{"formula": "orthorhombic ThTaB4(110) slab", "sg": "Cmmm, No. 65", "xc": "r2SCAN+rVV10", "surface energy γ [J/m²]": 2.64}
{"formula": "MgZnO2", "sg": "Pmc21", "xc": "HSE06 hybrid DFT", "calculated band-gap energy [eV]": 3.89, "expt.": "Mg0.5Zn0.5O (alloy): band gap 4.5 eV (film)"}
{"formula": "tetragonal Bi2RuO6", "sg": "P42/mnm, No. 136", "xc": "r2SCAN meta-GGA", "net magnetization [μB/atom]": 0.00}
{"formula": "orthorhombic Li2CdSnSe4(100) slab", "sg": "Pna21, No. 33", "xc": "r2SCAN+rVV10", "surface energy γ [J/m²]": 0.39}
{"formula": "4H-SiC", "sg": "P63mc, No. 186", "xc": "r2SCAN+rVV10", "density ρ [g/cc]": 3.23, "formation energy with respect to competing phases [meV atom⁻¹]": -323, "energy of cohesion [eV/atom]": 6.59, "expt.": "density 3.22 g/cm³ (4H, 298 K, from lattice parameters); SiC (phase not stated): cohesive energy 6.15 eV per atom"}
{"formula": "stannite CuZn2InS4", "sg": "I-42m, No. 121", "case": "Co(In)", "xc": "the study of a defect (r2SCAN, along one configuration coordinate)", "defect emission linewidth (FWHM) at T = 300 K [eV]": 0.19}
{"formula": "tetragonal AgGaTe2", "sg": "I-42d, No. 122", "xc": "r2SCAN+rVV10", "cell volume per atom [A^3/atom]": 30.1, "expt.": "volume 29.51 Å³/atom (diffraction)"}
{"formula": "monoclinic Hf3C2O", "sg": "C2/m, No. 12", "xc": "r2SCAN+rVV10", "cell volume per atom [A^3/atom]": 12.2}
{"formula": "monoclinic Sr2Mg(BO3)2", "sg": "C2/m, No. 12", "xc": "r2SCAN meta-GGA", "density ρ [g/cc]": 4.23, "formation energy with respect to competing phases [meV atom⁻¹]": -27, "energy of cohesion [eV/atom]": 6.21}
{"formula": "hexagonal YHf2B6", "sg": "P6/mmm, No. 191", "xc": "GGA-PBEsol", "K0 [GPa]": 228}
{"formula": "Mg2GaSbN4", "sg": "Pmn21", "xc": "a search for surface states (r2SCAN+rVV10)", "remark": "may differ on a face or cut of like energy", "calculated extent of unoccupied surface states into the band gap [eV]": 0.00, "calculated energy by which filled surface states extend into the bandgap [eV]": 0.12, "calculated total extent of surface states into the band gap [eV]": 0.12}
{"formula": "YPd6Cd5", "sg": "P2/m", "case": "(001) surface", "xc": "r2SCAN meta-GGA", "remark": "on (001), S next to Cd, H to Pd", "r2SCAN dissociative adsorption energy of H2S (adjacent fragments) [eV]": -0.61}
{"formula": "cubic Ba3Rh4Sn4(211) slab", "sg": "I-43m, No. 217", "xc": "r2SCAN meta-GGA", "surface energy γ [J/m²]": 0.86}
{"formula": "Sn6SiO8", "sg": "P21", "xc": "derived from HSE06, and from the study of self-trapping (r2SCAN, with the carrier's self-interaction removed), with any spin-orbit correction", "calculated Eg (incl. any SOC shift) − STH level depth [eV]": 1.76}
{"formula": "La2Rh2Au", "sg": "Cmmm", "xc": "r2SCAN meta-GGA", "E_f [eV/atom]": -0.80}
{"formula": "monoclinic Zr6P2N", "sg": "C2/m, No. 12", "xc": "r2SCAN meta-GGA", "cell volume per atom [A^3/atom]": 17.9}
{"formula": "hexagonal OsSb", "sg": "P63/mmc, No. 194", "xc": "r2SCAN meta-GGA", "net magnetization [μB/atom]": 0.00}
{"formula": "monoclinic Ge2Se3", "sg": "P21/c, No. 14", "xc": "r2SCAN meta-GGA", "r2SCAN electronic dielectric constant": 7.40}
{"formula": "rhombohedral CdC2Se2O6F6", "sg": "R-3, No. 148", "xc": "HSE06+D3", "calculated band-gap energy [eV]": 5.47}
{"formula": "tetragonal Ti4TaAl3", "sg": "P4/mmm, No. 123", "xc": "r2SCAN meta-GGA", "cell volume per atom [A^3/atom]": 16.4}
{"formula": "triclinic In5SnSb3Te", "sg": "P1, No. 1", "xc": "r2SCAN+rVV10", "remark": "38% if the elements aren't told apart", "Wulff area fraction of the main facet family [%]": 15}
{"formula": "rhombohedral Ti8C2N3(01-15) slab", "sg": "R-3m, No. 166", "xc": "r2SCAN meta-GGA", "work function [eV]": 3.41}
{"formula": "LaY", "sg": "P63/mmc", "xc": "r2SCAN meta-GGA", "net magnetization [μB/atom]": 0.00}
{"formula": "orthorhombic HfTaB3(151) slab", "sg": "Cmcm, No. 63", "xc": "r2SCAN meta-GGA", "surface energy γ [J/m²]": 3.29}